Calculated properties

Compound	Symmetry	System	Method	Remark	top zone-centre optical mode [cm⁻¹]	experimental value
rhombohedral AgNO₃	R3̄c	-	MACE-MPA-0 (machine-learned potential)	without LO-TO splitting	1234	-
InGaP2	P3m1	+4.5% shear strain between [11-20] and [1-100]	DFT (PBE)	without LO-TO splitting	339	unstrained InGaP2 (alloy, F-43m): highest zone-centre phonon 372 cm⁻¹ (infrared transmission)
monoclinic Be₃MgO₄	Pm	-	DFT (PBEsol)	without LO-TO splitting	898	-
monoclinic CuGaI₄	P2/m	-	MACE-MPA-0+D3(BJ) (machine-learned potential)	without LO-TO splitting	176	-